Computed values

formula; space group; case; theory; mean atomic volume [Å³ per atom]; experimental value
B2 CaO; -; under 6 GPa; DFT-r2SCAN; 11.8; CaO (Fm-3m) at ambient pressure: volume = 13.91 Å³/atom (diffraction)
Li2SiO3; Cmc21; -; DFT-PBEsol; 9.8; volume = 9.83 Å³/atom (298 K, diffraction)